DFT (r2SCAN) gives CoPt$_6$Fe$_5$ (space group Cmmm) a computed band-gap energy of 0.0 eV.
DFT-PBEsol predicts that CaNi$_3$Si$_2$ (space group P6/mmm) (biaxially strained by -1% in the (10$\bar{1}$0) plane) has a computed band-gap energy of 0.0 eV.
RS-DDH gives AlSbSe (space group P2$_1$/m) (fixed AlAsSe cell) a computed band-gap energy of 1.2 eV.
hybrid DFT (HSE06) gives Mn3Si2Te6 (space group P-31c) (at 4.5 GPa) (remark: not the ground state) a computed band-gap energy of 0.0 eV.
DFT (r2SCAN) predicts that Cu$_2$SiSe$_3$ (space group Cc) has a computed band-gap energy of 0.7 eV.
DD-RSH-CAM gives SiSSe (space group I$\bar{4}$m2) a computed band-gap energy of 2.6 eV.
hybrid DFT (HSE06) gives Sc$_2$TaCo (space group Imm2) (+2% biaxial (010) strain at constant perpendicular cell length) a computed band-gap energy of 0.0 eV.
HSE12s predicts that La$_2$TiN$_2$Te$_2$ (space group I4/mmm) has a computed band-gap energy of 0.5 eV.
DFT (r2SCAN) gives anti-CdI2-type dititanium oxide (space group P$\bar{3}$m1) (strained +2.25% in shear between [0001] and [1$\bar{1}$00]) a computed band-gap energy of 0.0 eV.
HSE06+D3 gives C$_5$H$_5$FIN (space group P2$_1$/m) (at 4.5 gigapascals) a computed band-gap energy of 2.8 eV.
TM gives ReNi$_7$ (space group Fm$\bar{3}$m) a computed band-gap energy of 0.0 eV.
SCAN+rVV10 gives hafnium pentatelluride (HfTe$_5$) (space group Cmcm) (uniaxial [100] strain of -3%) a computed band-gap energy of 0.0 eV. Experimentally, unstrained HfTe5 (Cmcm) has a band gap of 0.01 eV (single crystal, 4.2 K, magneto-infrared Landau level spectroscopy).
HSE12 predicts that Sb$_2$SSe$_2$ (space group P$\bar{3}$m1) has a computed band-gap energy of 0.5 eV. Measurements on Sb2SSe2 (alloy, Pnma) find a band gap of 1.25 eV (nanostructure, optical absorption).
GW (G0W0@r²SCAN) predicts that MgHg$_3$S$_4$ (space group C2/m) (fixed MgHg$_3$Se$_4$ cell) has a computed band-gap energy of 1.7 eV.
DFT-PBEsol gives ZnMgSe$_2$ (space group Pmc2$_1$) a computed band-gap energy of 1.8 eV.
HSE06+D3 predicts that C$_6$H$_2$B$_2$Cl$_2$O$_4$ (space group P$\bar{1}$) (at 6 gigapascals) has a computed band-gap energy of 3.9 eV.
DFT-PBEsol gives γ′-trinickel aluminide (space group Pm$\bar{3}$m) (+1.6% uniaxial deformation along [111], cell otherwise fixed) a computed band-gap energy of 0.0 eV. Experiment gives unstrained Ni3Al (Cu3Au type, Pm-3m) a band gap of 0 eV (a metal, no gap).
mBEEF predicts that Li$_3$SbSe$_4$ (space group I4/mmm) has a computed band-gap energy of 0.0 eV.
HSE06+D3(BJ) predicts that C2H6Cl5TaS (space group Cmc21) has a computed band-gap energy of 3.6 eV.
DFT-PBEsol gives Bi$_8$Te$_3$ (space group R$\bar{3}$m) (at 2 gigapascals) a computed band-gap energy of 0.0 eV.
mBJ predicts that BaSrZr$_2$As$_4$O$_{16}$ (space group C2/m) (strained +1.2% in shear between [010] and [001]) has a computed band-gap energy of 4.9 eV.
hybrid DFT (HSE06) predicts that Ga$_4$As$_3$P (space group P$\bar{4}$3m) has a computed band-gap energy of 1.6 eV. In experiments on Ga4As3P (alloy, F-43m), the band gap is 1.72 eV (film, photoluminescence).
hybrid DFT (HSE06) gives V6CrRu (space group P4/mmm) a computed band-gap energy of 0.0 eV.
hybrid DFT (HSE06) gives CsRb2I3Br6 (space group C2/m) a computed band-gap energy of 3.0 eV.
hybrid DFT (HSE06) predicts that LaPd$_2$ (space group Fd$\bar{3}$m) has a computed band-gap energy of 0.0 eV.
revTPSS gives ZrSiC2 (space group P3m1) (-0.75% biaxial strain in the (0001) plane) a computed band-gap energy of 0.2 eV.
hybrid DFT (HSE06) gives In2GaBP4 (space group Aem2) a computed band-gap energy of 1.3 eV.
PBEsol+DMFT predicts that NbSn2S2Se4 (space group P3m1) (-2.4% biaxial strain in the (0001) plane) has a computed band-gap energy of 0.0 eV.
hybrid DFT (HSE06) gives In$_3$Ga$_2$As$_5$ (space group I$\bar{4}$m2) a computed band-gap energy of 0.6 eV.
SG4 predicts that magnesium sulfide (MgS) (space group P3m1) has a computed band-gap energy of 3.3 eV.
DFT (r2SCAN) gives Ba$_3$SSe$_2$ (space group Immm) a computed band-gap energy of 2.4 eV.
hybrid DFT (HSE06) predicts that Cd3BeS2Te2 (space group Pm) (+1.5% biaxial strain in the (001) plane, other dimensions held) has a computed band-gap energy of 1.2 eV.